Simulation summary

DFT (PBEsol) predicts that the (100) face of TiTaCo2Si2 (space group #31) (3.6 Å film) has a nearest-neighbor distance averaged over all atoms of 2.311 Å, a geometric slab thickness excluding atomic radii of 2.261 Å and a shortest nearest-neighbor distance of 2.221 Å.
DFT (PBEsol) predicts that the (11-20) surface of MgGeN2 (space group P3m1) (8.0 Å film) has a valence band maximum below the vacuum level of 4.93 eV.
DFT (PBEsol) gives L10 CoPt an orientationally averaged ρλ figure of merit of 5.829 10⁻¹⁶ Ω m², a resistivity–mean free path product in the basal plane of 5.453 10⁻¹⁶ Ω m² and a product of resistivity and electron mean free path along the c direction of 6.761 10⁻¹⁶ Ω m².
MACE-MPA-0 (machine-learned potential) predicts that a neutral Nb vacancy in NbWS4 (space group Pmmn) (24-atom cell, from the pure elements) (remark: doubtful: it includes the strain energy of another functional's geometry) has a formation enthalpy of 5.10 eV.
HSE06@PBE predicts that an isolated sheet of CaCdCl4 (space group #12) (1 layer) has a theoretical minimum direct band gap of 5.513 eV.
SevenNet-0 (machine-learned potential) gives BaSrRuSnO6 (space group I-4) (remark: doubtful: the cell and its end members may not have kept one structure) an excess enthalpy over a mechanical mixture of I4/m Sr2RuSnO6 and I4/m Ba2RuSnO6 of 9.776 meV/atom.
HSE06 hybrid DFT predicts that the (11-20) face of BeZnO2 (space group #156) (7.4 Å film) has a theoretical energy band gap of 4.13 eV.
DFT (PBEsol) predicts that the (110) face of rock-salt yttrium monobismuthide (11.0 Å film) has a density of states N(E) averaged over approximately E_F ± 0.2 eV of 0.333 states/eV per atom.
DFT-LDA gives the (11-20) face of CdSnTe2 (space group #166) (8.9 Å film) a valence band maximum below the vacuum level of 4.83 eV.
r2SCAN meta-GGA gives Sn substituting for P in Al3PSb2 (space group Cm) (1 in 5) (remark: doubtful) a substitution energy of 2.27 eV.
Experimentally, bulk ZnGeN2 (orthorhombic, Pna21) has a band gap of 3.3 eV. HSE06@PBE gives the (100) face of orthorhombic zinc germanium dinitride (space group #33) (5.4 Å film) a theoretical energy band gap of 2.83 eV.
PBE+D4 predicts that the (110) surface of Si2N2O (space group Cmc21) (14.1 Å film) has a theoretical energy band gap of 3.74 eV.
r2SCAN meta-GGA predicts that the (100) face of Fe4Co (space group #12) (6.9 Å film) (remark: doubtful: it includes the strain energy of another functional's geometry) has a specific surface energy of 3.41 J/m2.
Experiment gives GeO2 (phase not stated) a formation enthalpy of -539.2 kJ/mol. SevenNet-0 (machine-learned potential) gives germanium(IV) oxide (space group #194) a heat of formation of -1.54 eV per atom.
PBEsol0 gives Sc3InGa2N6 (space group #156) (remark: doubtful: it includes the strain energy of another functional's geometry) an excess enthalpy over a mechanical mixture of P3m1 ScInN2 and P3m1 ScGaN2 of 21.21 meV/atom.
DFT (PBEsol) gives a neutral S vacancy (site 4 of 5) in Zn6S5Se (space group P3m1) (36-atom cell) an avg. 1NN radial relaxation around the defect (+ outward, − inward) of -0.315 Å and a greatest distance moved by any host atom of 0.563 Å.
PET-OMat-S (machine-learned potential) gives the (001) surface of Li (space group Fm-3m) (19.4 Å film) a specific surface energy of 0.44 J/m2.
DFT (PBE) predicts that the (100) face of NbW2 (space group #69) (8.0 Å film) has a specific surface energy of 3.44 J/m2.
PBE+D3 gives the (100) surface of Mg2SnSiN4 (space group I-4) (4.7 Å film) a theoretical energy band gap of 0.90 eV.
r2SCAN meta-GGA predicts that Ti6BSi2 (space group #189) has a density of states N(E) averaged over approximately E_F ± 0.4 eV of 0.586 states/eV per atom.
r2SCAN meta-GGA gives the (010) face of CoNiSi2 (space group #26) (11.5 Å film) a theoretical energy band gap of 0.00 eV.
DFT (PBEsol) predicts that the (001) face of calcium dicarbide (space group #139) (12.7 Å film) has a theoretical energy band gap of 1.42 eV.
When bulk PbFCl (P4/nmm) is measured, the band gap is 5.2 eV (single crystal, reflection spectroscopy). DFT (PBE) predicts that the (100) surface of matlockite PbFCl (space group P4/nmm) (10.0 Å film) has a theoretical minimum direct band gap of 3.502 eV.
DFT (PBEsol) predicts that the (100) face of CsLaCdN2 (space group #36) (3.7 Å film) has a nearest-neighbor distance averaged over all atoms of 2.254 Å, a geometric slab thickness excluding atomic radii of 4.421 Å and a shortest nearest-neighbor distance of 2.042 Å.
DFT (PBEsol) gives Ba2N2C2S2ICl (space group #6) an excess enthalpy over a mechanical mixture of P21/m BaNCSCl and P21/m BaNCSI of 20.11 meV/atom.
DFT (PBEsol) predicts that SnC3Si12 (space group P3m1) has a volumetric mass density of 3.053 g/cc, a nearest-neighbor distance averaged over all atoms of 2.098 Å, a cell length a of 7.189 Å, a unit-cell parameter c of 5.977 Å, an average nearest-neighbor distance around Sn (CN = 4) of 2.512 Å and an average nearest-neighbor distance around C (CN = 4) of 2.024 Å.
DFT (PBE) gives a neutral V_In center in MgInAlO4 (space group #160) (28-atom cell, from the pure elements) a formation enthalpy of 8.35 eV.
DFT (PBEsol) predicts that a Ti_Nb center in ScNbSi2 (space group #31) (under -2.4% of biaxial strain in the (010) plane (on the ordered crystal's own axes), 12.5% Ti) has a cell length a of 3.571 Å, a unit cell dimension b of 7.033 Å, a unit-cell parameter c of 5.005 Å, an average distance from the impurity site to the 7 nearest atoms of 2.637 Å and a relative change in volume per atom of 0.063 %.
Experiment gives SrZn2Sb2 (P-3m1) a band gap of 0.27 eV (polycrystal, thermal gap from the Seebeck maximum). DFT (PBE) gives SrZn2Sb2 (space group #164) a theoretical energy band gap of 0.00 eV.
DFT (PBEsol) gives the (111) face of L12 PdPt3 (6.9 Å film) a density of states N(E) averaged over approximately E_F ± 0.2 eV of 2.213 states/eV per atom.
DFT (PBEsol) predicts that the (11-20) face of HfNbC2 (space group #187) (8.0 Å film) has a specific surface energy of 3.67 J/m2.
DFT-LDA gives a neutral Al_Ti center (site 2 of 4) in Ti4TaNb2Al9 (space group #47) (32-atom cell) a density of states N(E) averaged over approximately E_F ± 0.4 eV of 0.592 states/eV per atom.